Mn3Pt (space group Pm-3n) by PET-OMat-S (machine-learned potential) (remark: not the ground state) -> atomic volume 13.6 Å^3/atom; vs measured: Mn3Pt (Pm-3m): volume = 14.08 Å³/atom (diffraction)
Sr2PtIn3Ga4 (space group P-4m2) by PET-OMat-S (machine-learned potential) -> atomic volume 24.2 Å^3/atom
RhNiZnGa (space group F-43m), biaxially strained by +3.6% in the (110) plane by MACE-MPA-0 (machine-learned potential) -> atomic volume 13.7 Å^3/atom
Mn2Al5Ga (space group Pbam) by HSE06 (remark: not the ground state) -> atomic volume 15.9 Å^3/atom
AgFeSnSe4 (space group Imma) by PBEsol -> atomic volume 22.0 Å^3/atom
Ru3Co (space group Imm2) by HSE06 -> atomic volume 13.0 Å^3/atom
SrMgAl4 (space group P6/mmm) by r²SCAN -> atomic volume 22.4 Å^3/atom
Sn2Si4GeC (space group Pm), at 6 GPa by PET-OMat-S (machine-learned potential) -> atomic volume 19.9 Å^3/atom
Cd3Sn3S4Se2 (space group C2/m) by PBEsol -> atomic volume 22.7 Å^3/atom
Ba2CdS3 (space group Pnma) by rev-vdW-DF2 -> atomic volume 28.7 Å^3/atom; vs measured: volume = 27.77 Å³/atom (diffraction)
VWCN (space group P3m1), +1.6% axial strain in the [1-100] direction by MACE-MPA-0 (machine-learned potential) -> atomic volume 9.6 Å^3/atom
Ta3Sn (space group Pm-3n) by PET-OMat-S (machine-learned potential) -> atomic volume 18.8 Å^3/atom; vs measured: volume = 18.36 Å³/atom (diffraction)
CoIr2Ni3GeSi5 (space group Pmm2) by PBEsol -> atomic volume 12.3 Å^3/atom
Sr2TeSeV4O16 (space group C2/m), under an applied pressure of 1.5 GPa by r²SCAN -> atomic volume 14.6 Å^3/atom
SrPdIn3Ga (space group Cm), -1% uniaxial strain along [010] by PET-OMAD-S (machine-learned potential) -> atomic volume 22.8 Å^3/atom
CaSe2 (space group Pnnm) by PBEsol -> atomic volume 28.3 Å^3/atom